DFT results

YCu$_{4}$Al$_{8}$ (space group I4/mmm), ε$_{biax}$ = -1% in the (100) plane by PBE (remark: doubtful) -> direction-averaged in-plane stress σ$_{ip}$ (positive for tension) -1.959 GPa
Gd2In (space group P63/mmc) by PBE -> largest local magnetic moment (spin contribution) 7.218 μB
rock-salt indium nitride (space group Fm$\bar{3}$m) by GFN1-xTB (tight binding) (remark: without LO-TO splitting) -> top zone-centre optical mode 257 cm^-1; vs lab value: InN (F-43m): highest zone-centre phonon = 457 cm⁻¹ (film, Raman scattering)
Fe3Co5 (space group Pmm2) by PBE -> a 2.827 Å, unit-cell parameter b 4.009 Å, c 8.033 Å, D$_{calc}$ 8.430 g/cm³, mean nearest-neighbor separation 2.429 Å, shortest center-to-vertex distance in the Fe coordination polyhedron 2.405 Å
lonsdaleite (carbon) by rSCAN -> orientationally averaged effective hole mass (harmonic average) 0.428 m_e; vs lab value: C (diamond, Fd-3m): hole mass = 0.75 m_e (300 K, density-of-states)
germanium phosphide (GeP), ultrathin sheet by PBEsol -> orientationally averaged effective hole mass (harmonic average) 0.412 m_e
ordered Al$_{0.625}$Ga$_{0.375}$N (space group P$\bar{4}$) by PBE -> computed E$_{g}$ 3.01 eV
copper indium oxide (CuInO$_{2}$) (space group P3m1), [0001] axis strained uniaxially by +2% by PBEsol -> N(E) within ~0.2 eV of E$_{F}$ 0.434 states/eV per atom, Fermi-surface average of v$_{F}$ 1.925 10⁵ m/s, E$_{strain}$ 0.989 meV per atom, σ (uniaxial, tension positive) 1.525 GPa